{"compound": "rhombohedral GaAu4La2Sb", "space_group": "R-3m, rhombohedral", "system": "-1.2% biaxial strain in the (10-10) plane", "method": "PBEsol", "lattice constant a [Å]": 5.102, "lattice constant c [Å]": 23.96, "density [g/cm³]": 11.81, "mean distance to the nearest neighbour [Å]": 2.884, "shortest distance from La to its first shell of neighbours [Å]": 2.960, "longest distance from La to its first shell of neighbours [Å]": 3.620}
{"compound": "vacancy-ordered double perovskite PtRb2Br6", "method": "GLLB-SC", "mean electron effective mass [m_e]": 0.65}
{"compound": "Al3GaSb4", "space_group": "P-43m", "method": "HSE06@PBE", "calculated smallest direct gap [eV]": 1.279}
{"compound": "PtSi5C5Sn", "space_group": "P3m1", "system": "+0.8% uniaxial strain along [1-100]", "method": "PET-OMat-S (machine-learned potential)", "volume [Å³/atom]": 13}
{"compound": "trigonal Ga3P2As", "space_group": "P3m1, trigonal", "method": "LDA+SOC", "hole mass (harmonic mean over directions) [m_e]": 0.151}
{"compound": "monoclinic Cr3WO8", "space_group": "Pm, monoclinic", "system": "-1.5% biaxial strain in the (001) plane, other dimensions held", "method": "MACE-MPA-0 (machine-learned potential)", "energy relative to the unstrained cell [meV/atom]": 4.466, "mean in-plane stress, positive in tension [GPa]": -4.269}
{"compound": "trigonal GaCu2ScO4", "space_group": "P-31m, trigonal", "method": "LDA", "mean electron effective mass [m_e]": 0.60}
{"compound": "monoclinic Ni4EuBaP4", "space_group": "C2/m, monoclinic", "method": "PBEsol", "volume [Å³/atom]": 16}
{"compound": "cubic BaKF3", "space_group": "Pm-3m, cubic", "method": "PET-MAD-S 1.6 (machine-learned potential)", "remark": "without LO-TO splitting", "highest zone-center phonon frequency [cm-1]": 484}
{"compound": "rhombohedral Ti3C2", "space_group": "R3m, rhombohedral", "system": "+2% biaxial strain in the (0001) plane", "method": "GFN1-xTB (tight binding)", "volume [Å³/atom]": 12}
{"compound": "orthorhombic NiPtFe2", "space_group": "Pmmm, orthorhombic", "system": "+1.6% biaxial strain in the (010) plane, other dimensions held", "method": "MACE-MPA-0 (machine-learned potential)", "energy relative to the unstrained cell [meV/atom]": 7.984, "mean in-plane stress, positive in tension [GPa]": 6.042}
{"compound": "Mo2SSe3", "system": "sheet, +2% uniaxial strain along a shortest lattice vector", "method": "GFN1-xTB (tight binding)", "energy relative to the unstrained cell [meV/atom]": 2.870, "uniaxial stress, positive in tension [N/m]": 1.392}
{"compound": "orthorhombic ordered Sn0.5Si0.25Ge0.25O2", "space_group": "Immm, orthorhombic", "system": "-0.75% biaxial strain in the (001) plane", "method": "PBEsol", "longest distance from O to its first shell of neighbours [Å]": 2.084, "strain normal to the (001) plane [%]": 0.190}
{"compound": "Hf2TiS3Se3", "space_group": "P3m1", "method": "MACE-MPA-0+D3(BJ) (machine-learned potential)", "shear modulus (Hill average) [GPa]": 24.01, "Young's modulus (Hill average) [GPa]": 60.10, "elastic constant C11 [GPa]": 128.9, "elastic constant C12 [GPa]": 24.83, "elastic constant C13 [GPa]": 9.62, "elastic constant C33 [GPa]": 53.84}
{"compound": "ZnIn2Se4", "space_group": "Aem2", "system": "+1.2% biaxial strain in the (001) plane", "expt.": "unstrained ZnIn2Se4 (defect chalcopyrite, I-4): density 5.44 g/cm³", "method": "PBEsol", "lattice constant a [Å]": 8.131, "lattice constant b [Å]": 8.139, "lattice constant c [Å]": 11.34, "density [g/cm³]": 5.409, "mean distance to the nearest neighbour [Å]": 2.524, "shortest distance from Se to its first shell of neighbours [Å]": 2.452}
{"compound": "HfZrSi3", "space_group": "Cc", "method": "r2SCAN", "density of states within about 0.2 eV of the Fermi level [states/eV per atom]": 0.440}
{"compound": "hexagonal Mn2Ti", "space_group": "P6_3/mmc, hexagonal", "system": "-2.25% biaxial strain in the (0001) plane", "expt.": "unstrained Mn2Ti (P63/mmc): volume 13.38 Å³/atom (diffraction)", "method": "LDA", "volume [Å³/atom]": 12}
{"compound": "demicheleite-(Cl) (BiSCl)", "system": "+1.5% uniaxial strain along [001]", "expt.": "unstrained BiSCl (Pnma): band gap 1.9 eV (powder)", "method": "HSE06@PBE", "calculated smallest direct gap [eV]": 2.558}
{"compound": "rhombohedral InHg", "space_group": "R-3m, rhombohedral", "system": "+2.4% biaxial strain in the (0001) plane", "expt.": "unstrained InHg (R-3m): a = 3.592, c = 13.072 Å (diffraction)", "method": "r2SCAN", "remark": "doubtful: the k-mesh, or the interpolation on it, may be too coarse", "lattice constant a [Å]": 3.777, "lattice constant c [Å]": 12.70, "density [g/cm³]": 10.02, "mean distance to the nearest neighbour [Å]": 3.038, "shortest distance from Hg to its first shell of neighbours [Å]": 3.038, "longest distance from Hg to its first shell of neighbours [Å]": 3.038}
{"compound": "fluorite-type In2Pt", "method": "PBE", "remark": "without LO-TO splitting", "highest zone-center phonon frequency [cm-1]": 129}
{"compound": "trigonal MoW2TaN4", "space_group": "P-3m1, trigonal", "method": "PBEsol", "formation energy [eV/atom]": -0.7}
{"compound": "trigonal ordered GaSe0.75S0.25", "space_group": "P3m1, trigonal", "system": "P3m1 order with 0% unlike pairs", "method": "PBEsol+D3", "remark": "doubtful: it includes the strain energy of another functional's geometry", "energy relative to the P3m1 order with 17% unlike pairs [meV/atom]": -0.023}
{"compound": "cubic Sc2YLaO6", "space_group": "Fm-3m, cubic", "method": "MACE-MPA-0 (machine-learned potential)", "shear modulus (Hill average) [GPa]": 91.59, "Young's modulus (Hill average) [GPa]": 231.6, "elastic constant C11 [GPa]": 341.0, "elastic constant C12 [GPa]": 74.85, "elastic constant C44 [GPa]": 71.04}
{"compound": "monoclinic ordered Sn0.5Si0.5O2", "space_group": "P2, monoclinic", "system": "on the lattice of TiSiO4", "method": "PBE", "remark": "doubtful", "hole mass (harmonic mean over directions) [m_e]": 5.186}